| Formula | Space group | Functional | Result | measured |
|---|---|---|---|---|
| iridium pernitride | P21/c, No. 14 | HSE06 | calculated min. direct gap 1.75 eV | - |
| Ba2Mg4Bi3Sb | P3m1 | HSE06 | calculated min. direct gap 1.27 eV | - |
| ordered Mg0.25Zn0.75O | P63mc, No. 186 | HSE06 | calculated min. direct gap 3.20 eV | Mg0.25Zn0.75O (alloy, P63mc): band gap 3.83 eV (film, optical absorption) |
| GaGeP | P3m1, No. 156 | HSE06 | calculated min. direct gap 1.54 eV | - |
| W2Si3As3SeS3 | P-6, No. 174 | HSE06 | calculated min. direct gap 1.63 eV | - |
| HgAsP | Pna21, No. 33 | r2SCANh | calculated min. direct gap 1.49 eV; calculated electronic band gap E_g with SOC included 1.46 eV; volumetric mass density 6.75 g/cm3; decomposition energy ΔE_d (compound minus competing phases) 39 meV atom⁻¹ | - |
| Y2Al2C3 | R-3m, No. 166 | HSE06 | calculated min. direct gap 0.63 eV | - |
| HfZr2O6 | Imma | HSE06 | calculated min. direct gap 5.59 eV | - |
| SrSn2P2 | R-3m | HSE06 | calculated min. direct gap 0.23 eV | - |
| AgGa3As2S2 | Pmc21 | HSE06 | calculated min. direct gap 1.32 eV; calculated electronic band gap E_g with SOC included 1.29 eV; volumetric mass density 4.91 g/cm3; decomposition energy ΔE_d (compound minus competing phases) 19 meV atom⁻¹ | - |
| aluminum monosulfide | Imm2, No. 44 | r²SCAN | calculated min. direct gap 2.60 eV | - |
| LaMgAsO | P4/nmm, No. 129 | HSE06 | calculated min. direct gap 1.95 eV; volumetric mass density 5.18 g/cm3; decomposition energy ΔE_d (compound minus competing phases) 138 meV atom⁻¹ | - |
| Ba2Y2ZrTiN6 | C2, No. 5 | HSEsol | calculated min. direct gap 2.48 eV; calculated electronic band gap E_g with SOC included 2.42 eV; volumetric mass density 5.82 g/cm3; decomposition energy ΔE_d (compound minus competing phases) 62 meV atom⁻¹ | - |
| BaTeF6 | P-1, No. 2 | HSE06 | calculated min. direct gap 5.74 eV | - |
| CsGaSi7Te12 | R3, No. 146 | HSE06 | calculated min. direct gap 2.42 eV; calculated electronic band gap E_g with SOC included 2.35 eV; volumetric mass density 3.34 g/cm3; decomposition energy ΔE_d (compound minus competing phases) 28 meV atom⁻¹ | - |
| Ca2Al2GeO7 | P-421m | r²SCAN | calculated min. direct gap 4.73 eV | - |
| Zn3N2 | R-3c | HSE06 | calculated min. direct gap 0.98 eV; volumetric mass density 6.57 g/cm3 | Zn3N2 (cubic anti-bixbyite, Ia-3): band gap 1.15 eV (film, optical transmittance and reflectance); Zn3N2 (cubic, Ia-3): density 6.22 g/cm³ (298 K) |
| ZnGeN2 | I-42d | HSE06 | calculated min. direct gap 3.00 eV; calculated electronic band gap E_g with SOC included 3.00 eV | ZnGeN2 (Pna21): band gap 3.4 eV (photoluminescence), band gap 3.4 eV (vapor-liquid-solid grown, photoluminescence) |
| CaZn2Sb2 | P-3m1, No. 164 | HSE06 | calculated min. direct gap 0.51 eV | band gap 0.26 eV (polycrystal, thermal gap from the Seebeck maximum) |
| KTeO3 | Fm-3m, No. 225 | HSE06 | calculated min. direct gap 2.06 eV | - |
| ZnAlGeN3 | C222, No. 21 | HSE06 | calculated min. direct gap 3.41 eV | - |
| La5Bi2Th3SbO8Te | P4mm, No. 99 | HSE06 | calculated min. direct gap 0.37 eV; volumetric mass density 8.30 g/cm3; decomposition energy ΔE_d (compound minus competing phases) 89 meV atom⁻¹ | - |
| Cu13Mg6Co3RhSb3O26 | R3, No. 146 | r2SCAN+U | calculated min. direct gap 1.34 eV; calculated electronic band gap E_g with SOC included 1.26 eV | - |
| KHf2SbS6 | P-31m, No. 162 | HSE06 | calculated min. direct gap 2.81 eV | - |
| PbSe3 | P21/m, No. 11 | HSE06 | calculated min. direct gap 0.54 eV; calculated electronic band gap E_g with SOC included 0.41 eV | - |
| YRuBeB | Pna21, No. 33 | HSE06 | calculated min. direct gap 0.42 eV | - |
| NaCl-type magnesium selenide | - | HSE06 | calculated min. direct gap 3.52 eV | MgSe (zinc blende, F-43m): band gap 4.05 eV (300 K) |
| Sc2ZrO5 | Cmcm, No. 63 | HSE06 | calculated min. direct gap 6.32 eV; calculated electronic band gap E_g with SOC included 6.21 eV | - |
| orthorhombic calcium manganite | - | r2SCANh | calculated min. direct gap 2.44 eV; volumetric mass density 4.68 g/cm3; decomposition energy ΔE_d (compound minus competing phases) 9 meV atom⁻¹ | optical gap 1.55 eV (at room temperature, from the onset of optical conductivity) |
| TiTa2O4N2 | P42/mnm | HSE06 | calculated min. direct gap 2.89 eV | - |
| ordered PtSe0.5S0.5 | P-4m2, No. 115 | HSE06 | calculated min. direct gap 1.53 eV; volumetric mass density 10.37 g/cm3; decomposition energy ΔE_d (compound minus competing phases) 16 meV atom⁻¹ | - |
| potassium triselenide | Cmc21, No. 36 | HSE06 | calculated min. direct gap 1.62 eV; calculated electronic band gap E_g with SOC included 1.49 eV | - |